DFT results

| Compound | Symmetry | System | Method | Remark | Result | expt. |
|---|---|---|---|---|---|---|
| Au2TiAl | P4/mmm, No. 123 | - | PBEsol+SOC | - | density of states within about 0.2 eV of the Fermi level 0.650 states/eV per atom; largest spin moment on one atom 0.677 μB; largest orbital moment on one atom, in size 0.014 μB | - |
| Li2Mg2TlGaO6 | C2, No. 5 | +1.5% biaxial strain in the (001) plane | r²SCAN+D3(BJ) | - | static dielectric constant 20.8 | - |
| Lu5ScWO12 | P1 | - | HSE12+SOC | - | calculated band gap 4.83 eV | - |
| rutile-type ZrO2 | P42/mnm, No. 136 | - | DFT (r2SCAN) | - | lattice constant a 4.870 Å; lattice constant c 3.260 Å; density 5.293 g/cm³; mean distance to the nearest neighbour 2.106 Å; shortest distance from O to its first shell of neighbours 2.106 Å; longest distance from O to its first shell of neighbours 2.109 Å | ZrO2 (monoclinic, P21/c): density 5.65 g/cm³ |
| Zr2MnB4 | Immm, No. 71 | - | WC | doubtful: it includes the strain energy of another functional's geometry | energy of mixing from Zr3B4 and Mn3B4 in the Immm structure 234.2 meV/atom | - |
| Au2SiBi2 | P21/m, No. 11 | - | DFT (PBEsol) | - | formation energy 0.06 eV per atom | - |
| CaBeSbH | P3m1, No. 156 | - | hybrid DFT (HSE06) | - | calculated band gap 1.87 eV | - |
| ZnIn3BiTe4 | P1, No. 1 | - | DFT (r2SCAN) | - | lowest optical phonon at the zone centre (negative if imaginary) 45.45 cm⁻¹ | - |
| GaAlNAs | P-4m2, No. 115 | on the lattice of GaAlNP | PET-OMat-S (machine-learned potential) | without LO-TO splitting | highest zone-center phonon frequency 569 cm⁻¹ | - |
| gamma-InSe | - | +2.4% biaxial strain in the (0001) plane, other dimensions held | r²SCAN+D3(BJ) | - | mean distance to the nearest neighbour 2.671 Å; shortest distance from In to its first shell of neighbours 2.671 Å; longest distance from In to its first shell of neighbours 2.800 Å | - |
| YIrPO | P4/nmm | - | DFT (r2SCAN) | - | volume 15.6 Å³ per atom | - |
| TaNi6Cd | P4/mmm | on the lattice of TaNi6In | DFT (r2SCAN) | - | density of states within about 0.2 eV of the Fermi level 0.842 states/eV per atom | - |
| TaMoAsP | Imm2, No. 44 | - | rSCAN | - | formation energy -0.66 eV per atom | - |
| MgZnSe2 | R-3m | - | SCAN+rVV10 | - | formation energy -0.92 eV per atom | - |
| Al4NP2As | R3m | - | DFT (r2SCAN) | doubtful | lattice constant c 36.71 Å | - |
| 2H-ScCuO2 | P63/mmc, No. 194 | at 7.5 GPa | HSEsol | - | calculated smallest direct gap 3.663 eV | ScCuO2 (3-layer polytype, R-3m) at ambient pressure: optical gap 3.88 eV (powder, UV-vis absorption spectra) |
| Mg3HgO4 | P3m1 | - | DFT (PBEsol) | without LO-TO splitting | highest zone-center phonon frequency 638 cm⁻¹ | - |
| Sr2HfS4 | I4/mmm, No. 139 | - | MACE-MPA-0 (machine-learned potential) | - | elastic constant C44 26.24 GPa; Poisson's ratio (Hill average) 0.296; longitudinal speed of sound in a polycrystal 4.894 km/s; transverse speed of sound in a polycrystal 2.634 km/s; elastic Debye temperature 296.3 K | - |
| GaAl2P2As | P3m1, No. 156 | +2% uniaxial strain along [11-20] | GFN1-xTB (tight binding) | - | energy relative to the unstrained cell 2.360 meV/atom; uniaxial stress, positive in tension 1.710 GPa | - |
| CaLaPt | Cmcm, No. 63 | - | SevenNet-l3i5 (machine-learned potential) | - | formation energy -0.80 eV per atom | - |
| MnFeZn2 | Fm-3m, No. 225 | - | DFT (PBEsol) | - | density of states within about 0.2 eV of the Fermi level 0.690 states/eV per atom; mean Fermi velocity 2.944 10⁵ m/s; spin polarisation near the Fermi level -66.70 %; largest spin moment on one atom 2.818 μB | - |
| RuRh2Pt | I4/mmm, No. 139 | - | r²SCAN+SOC | - | formation energy -0.01 eV per atom | - |
| BaY3Pd | Pm-3m, No. 221 | - | DFT (PBEsol) | - | formation energy -0.19 eV per atom | - |
| HfZrTi2Ni4Ge4 | Pm, No. 6 | - | PET-MAD-S 1.6 (machine-learned potential) | without LO-TO splitting | highest zone-center phonon frequency 293 cm⁻¹ | - |